ordered Cs0.5K1.5Pb2O3 in R3, no. 146; evGW0@PBEsol; calculated band-gap energy: 2.7 eV
CdPb3STe3 in R3m, no. 160; LDA (remark: doubtful: the gap is so narrow that the bands may be inverted); mh* (harmonic average over directions): 0.230 m_e
Ni2Mo in Cmcm, no. 63; HSE06; lowest zone-center optical phonon frequency (negative if imaginary): 99.36 cm-1
Rb2CsSbF6 in R3, no. 146; r2SCAN; average volume per atom: 22 A^3/atom
AlNi2Mo in P4/mmm, no. 123; PBEsol; Debye temperature ΘD from the average sound velocity: 501.8 K
ZnCoRe2 in P4mm, no. 99, constrained to the Mn2CoZn lattice; PBEsol+SOC; density of states within about 0.2 eV of the Fermi energy: 0.918 states/eV per atom
BiCdTlCl6 in P312, no. 149; HSE06; average volume per atom: 33 A^3/atom
ScYS2 in P4/mmm, no. 123; PBEsol; density of states within about 0.4 eV of the Fermi energy: 0.495 states/eV per atom; VRH shear modulus G: 51.49 GPa; Young's modulus (Voigt–Reuss–Hill average): 132.8 GPa; maximum zone-centre phonon frequency ω_max of the modelled cell: 343.6 cm-1; ΔH_mix relative to YS (Fm-3m) and ScS (Fm-3m): 39.66 meV atom⁻¹; Poisson's ratio (Voigt–Reuss–Hill average): 0.289
Ir3Au in R-3m, +2% biaxial strain in the (0001) plane, other dimensions held; r²SCAN+SOC; density of states within about 0.2 eV of the Fermi energy: 0.940 states/eV per atom; average Fermi velocity: 4.650 10⁵ m/s
CsNaO in P4/nmm; r2SCAN; enthalpy of formation: -1.3 eV atom⁻¹
Pd2AlSn3 in Pn-3m; r2SCAN; maximum zone-centre phonon frequency ω_max of the modelled cell: 188.8 cm-1
Bi2BaO4 in C2/m, no. 12; HSE06+D3(BJ) (remark: without LO-TO splitting); maximum zone-center phonon frequency (no LO-TO splitting): 685 cm-1
Li2KSb in Fm-3m, no. 225; SevenNet-l3i5 (machine-learned potential); lowest zone-center optical phonon frequency (negative if imaginary): 103.6 cm-1
Mn2La2O3Se2 in I4/mmm, no. 139; WC; highest spin moment of any atom: 3.969 μ_B; vs lab value: ordered moment = 4.15 μB (for Mn, at 6 K, by neutron powder diffraction)
Sc3S4 in C2/m, no. 12; HSE06; density of states within about 0.4 eV of the Fermi energy: 0.230 states/eV per atom
ordered Ba2Sn0.5Si0.5O4 in Pm, no. 6; r²SCAN+rVV10; CBM effective mass: 0.57 m_e
ordered PbS0.25Se0.5Te0.25 in R3m, no. 160; r2SCAN; lowest zone-center optical phonon frequency (negative if imaginary): 17.25 cm-1
GaInSc5N7 in R3m, no. 160; PET-OMat-S+D3(BJ) (machine-learned potential); average volume per atom: 11 A^3/atom
Sn2Au2LaBa in P-3m1, no. 164; r2SCAN; average volume per atom: 29 A^3/atom
MgBa2Te2F2 in P-4m2, no. 115; PBE0; lowest zone-center optical phonon frequency (negative if imaginary): 60.69 cm-1
Sr6SeTe3S2 in C2; r2SCAN (remark: doubtful: it includes the strain energy of another functional's geometry); enthalpy of formation: -2.2 eV atom⁻¹
Pd5CuIr4 in P2/m, no. 10; LAK (remark: doubtful: it includes the strain energy of another functional's geometry); ΔH_mix relative to Ir2Pd3 (R-3m) and Ir2Cu3 (R-3m): -15.58 meV atom⁻¹
ordered Hg0.125Zn0.875S0.875Se0.125 in P3m1, no. 156; PBEsol (remark: doubtful: the gap is so narrow that the bands may be inverted); CBM effective mass: 0.11 m_e
RhAg2RbF6 in R-3, no. 148, under biaxial strain of +0.8% in the (11-20) plane; PBEsol; strain energy per atom: 0.266 meV atom⁻¹; mean in-plane stress σ∥ (positive = tensile): 0.323 GPa